Computed values

Task: estimate the r2SCAN+U result for BaFe2O8P2 [R-3, no. 148].
Answer: V/N 12.4 Å^3/atom

Experimentally, La4O12Ti3 (R-3) has a volume of 12.33 Å³/atom (diffraction).
Q: What does r2SCAN give for La4O12Ti3 [R-3, no. 148]?
A: The V/N is 12.3 Å^3/atom.

Q: What does PBE give for UZr4N5 [I4/m]?
A: The V/N is 12.6 Å^3/atom.

Task: estimate the r2SCAN result for LiEu2Ir [Fm-3m].
Answer: V/N 22.9 Å^3/atom

Q: What does r2SCAN give for AgHoSe2 [P2/m, no. 10]?
A: The V/N is 26.0 Å^3/atom.

Task: estimate the r2SCAN result for KMo8O12Sr [P4/m, no. 83].
Answer: V/N 11.9 Å^3/atom

Q: What does r2SCAN+rVV10 give for F4LiOTa [C2, no. 5]?
A: The V/N is 12.8 Å^3/atom.

Q: What does r2SCAN+rVV10 give for Bi6Cd3Te2Cl8 [C2/m]?
A: The V/N is 30.1 Å^3/atom.